{"compound": "KNbO3", "space_group": "Pm-3m", "experiment": "C11 255 GPa (cubic, high-temperature cubic phase), C12 80 GPa (cubic perovskite)", "method": "PBE+D3", "aggregate shear modulus [GPa]": 118, "polycrystalline elastic modulus E [GPa]": 291, "Poisson's ratio of a randomly oriented polycrystal": 0.235, "elastic stiffness coefficient c11 [GPa]": 402, "elastic stiffness coefficient c12 [GPa]": 73.3, "elastic stiffness coefficient c13 [GPa]": 73.3}
{"compound": "CdMoTeO6", "space_group": "No. 113", "experiment": "band gap 3.59 eV (tetragonal)", "method": "B3LYP", "calculated Eg [eV]": 4.94}
{"compound": "scheelite LiGdF4", "method": "r2SCAN+rVV10", "elastic stiffness coefficient c33 [GPa]": 166, "elastic stiffness coefficient c44 [GPa]": 38.5, "elastic stiffness coefficient c66 [GPa]": 23.8}
{"compound": "EuGa2Se4", "space_group": "Fddd", "method": "PBE+D3", "magnetization M [μB per atom]": 0.00}
{"compound": "ZnBr2", "space_group": "No. 142", "experiment": "formation enthalpy -330 kJ/mol, or -1.14 eV/atom (tetragonal)", "method": "r2SCAN-L", "enthalpy of formation [eV/atom]": -0.98}
{"compound": "CdI2-type VCl2", "experiment": "a = 3.601, c = 5.835 Å (CdI2 type)", "method": "r2SCAN+rVV10", "a [Å]": 3.543, "lattice constant c [Å]": 5.820}
{"compound": "marcasite-type RuSb2", "space_group": "Pnnm", "experiment": "volume 21.05 Å³/atom (diffraction)", "method": "r2SCAN+D3", "cell volume per atom [Å^3/atom]": 21.2}
{"compound": "SmBiW2O9", "space_group": "No. 62", "system": "at the r²SCAN equilibrium geometry", "method": "HSE06", "remark": "4f levels left out", "calculated Eg [eV]": 4.40}
{"compound": "perovskite RbMnF3", "experiment": "refractive index 1.483", "method": "revPBE+D3", "remark": "of the electrons alone, at long wavelengths", "index of refraction (n)": 1.61, "optical anisotropy Δn": 0.000}
{"compound": "rhombohedral BiFeO3", "space_group": "R3c", "experiment": "C44 40 GPa (by acoustic pump-probe spectroscopy, on a single crystal)", "method": "PBE0", "elastic stiffness coefficient c33 [GPa]": 142, "elastic stiffness coefficient c44 [GPa]": 28.1, "elastic stiffness coefficient c66 [GPa]": 55.8}
{"compound": "Ba(IO3)2·H2O", "space_group": "No. 15", "experiment": "b = 7.981 Å (single crystal, 295 K, single-crystal X-ray diffraction, on the paper's own axes)", "method": "vdW-DF-cx", "a [Å]": 13.130, "unit-cell parameter b [Å]": 7.879, "lattice constant c [Å]": 9.058, "crystallographic angle β [°]": 131.83}
{"compound": "Ce7Ni3", "space_group": "No. 186", "method": "r2SCAN", "cell volume per atom [Å^3/atom]": 24.7}
{"compound": "L12 CrPt3", "space_group": "No. 221", "experiment": "saturation moment per atom 0.63 μB (spontaneous magnetization)", "method": "MS2", "magnetization M [μB per atom]": 0.69}
{"compound": "rock-salt EuS", "space_group": "Fm-3m", "experiment": "a = 5.96 Å (NaCl type)", "method": "LDA", "a [Å]": 5.654}
{"compound": "baddeleyite-type HfO2", "experiment": "a = 5.116, b = 5.172, c = 5.295 Å (on the paper's own axes)", "method": "r2SCAN+D3", "a [Å]": 5.097, "unit-cell parameter b [Å]": 5.180, "lattice constant c [Å]": 5.270, "crystallographic angle β [°]": 99.36}
{"compound": "T′-Nd2CuO4", "method": "revTPSS", "remark": "4f moments left out", "magnetization M [μB per atom]": 0.02}